When CdZn3SeTe3 in R3m (at 2 GPa) is calculated with WC, the atomic volume is 27.6 Å³ per atom.
When AlPd2Mg6 in P-3m1, trigonal is calculated with TM, the atomic volume is 17.7 Å³ per atom.
We ran SG4 on Pt3W in Pmmm, orthorhombic and found that its atomic volume is 15.0 Å³ per atom.
We ran r2SCAN meta-GGA on CaSr5As4 in P-3m1 and found that its atomic volume is 32.2 Å³ per atom.
When Zn2SnCdTe4 in I-4, tetragonal (uniaxially strained by -0.75% along [001]) is calculated with r2SCANh, the atomic volume is 33.9 Å³ per atom.
We ran r2SCAN+D3(BJ) on La2ScRhZn2 in I4/mmm and found that its atomic volume is 22.2 Å³ per atom.
When AlNi2Pd in P4/mmm, tetragonal (uniaxially strained by -0.5% along [001]) is calculated with HSE06 hybrid DFT, the atomic volume is 12.7 Å³ per atom.
When monoclinic As2Se3 in P21/c is calculated with r2SCAN+D3(BJ), the atomic volume is 26.2 Å³ per atom. In experiments on it, the volume is 25.93 Å³/atom (diffraction).
When ordered In0.25Al0.25Ga0.5Te0.25Se0.75 in Cm, monoclinic is calculated with r2SCAN+D3(BJ), the atomic volume is 27.6 Å³ per atom.
When Zn2MgS2Te in Imm2, orthorhombic (uniaxially strained by -2.4% along [100]) is calculated with DFT (PBEsol), the atomic volume is 22.9 Å³ per atom.
We ran DFT (PBEsol) on Ti4Si3Pt in Cmmm, orthorhombic (remark: doubtful: it relaxed to a cell whose proportions differ from the given one's by over 8%) and found that its atomic volume is 14.2 Å³ per atom.
When W2GeP in P4mm, tetragonal is calculated with r2SCAN+rVV10, the atomic volume is 14.4 Å³ per atom.
When ordered PbS0.4Se0.6 in R3m, rhombohedral is calculated with r2SCAN+SOC, the atomic volume is 36.7 Å³ per atom.
When NiSc2Mg2 in I4/mmm, tetragonal is calculated with OFR2, the atomic volume is 19.7 Å³ per atom.
When ordered Mg0.5Zn0.5S0.75Se0.25 in P3m1, trigonal (uniaxially strained by +1% along [11-20]) is calculated with HSE12s, the atomic volume is 22.2 Å³ per atom.
We ran HISS on MnV2 in I4/mmm, tetragonal and found that its atomic volume is 11.9 Å³ per atom.
When Sn2CdCaO6 in Imm2, orthorhombic is calculated with DFT (PBEsol), the atomic volume is 12.4 Å³ per atom.
When NiAuSn in I4/mmm (+0.75% uniaxial strain along [100]) is calculated with DFT-LDA, the atomic volume is 16.7 Å³ per atom.
We ran HSE06 hybrid DFT on InYCu4 in F-43m and found that its atomic volume is 15.8 Å³ per atom.
When Ga2Al3InN6 in Cm, monoclinic (biaxial ε∥ = +3%, (001) plane) is calculated with PET-OMAD-S+D3(BJ) (machine-learned potential), the atomic volume is 11.8 Å³ per atom.
When La2NiZn in R3m is calculated with DFT-LDA, the atomic volume is 23.9 Å³ per atom.
When AuAsS2 in Pm is calculated with r2SCAN+D4, the atomic volume is 23.7 Å³ per atom.
We ran HSE06 hybrid DFT on AuLaSO2 in P2_1, monoclinic (biaxial ε∥ = -1.2%, (001) plane) and found that its atomic volume is 20.1 Å³ per atom.
We ran HSEsol on GaSc2C MAX phase and found that its atomic volume is 16.9 Å³ per atom.
When AlIrNb6 in Pm-3, cubic is calculated with DFT-LDA, the atomic volume is 16.5 Å³ per atom.
We ran r2SCAN meta-GGA on AlNi2Lu2 in Immm, orthorhombic and found that its atomic volume is 17.5 Å³ per atom.
We ran AM05 on MgNaP in P-6m2, hexagonal and found that its atomic volume is 24.0 Å³ per atom.
When InSbS3 in C2/m, monoclinic is calculated with DFT-LDA, the atomic volume is 23.0 Å³ per atom.
When ScCoIr2B2 in Cccm is calculated with r2SCAN meta-GGA, the atomic volume is 12.0 Å³ per atom.
When Cu2HgSnS4 in I-42m (+1.5% biaxial strain in the (001) plane) is calculated with BEEF-vdW, the atomic volume is 22.8 Å³ per atom.
We ran PET-OMat-S (machine-learned potential) on GaRbBr3 in C2/m, monoclinic and found that its atomic volume is 40.3 Å³ per atom.
When ZnSe in P4_2/mnm, tetragonal is calculated with rev-vdW-DF2, the atomic volume is 24.7 Å³ per atom. Experiment gives ZnSe (F-43m) a volume of 22.76 Å³/atom (diffraction).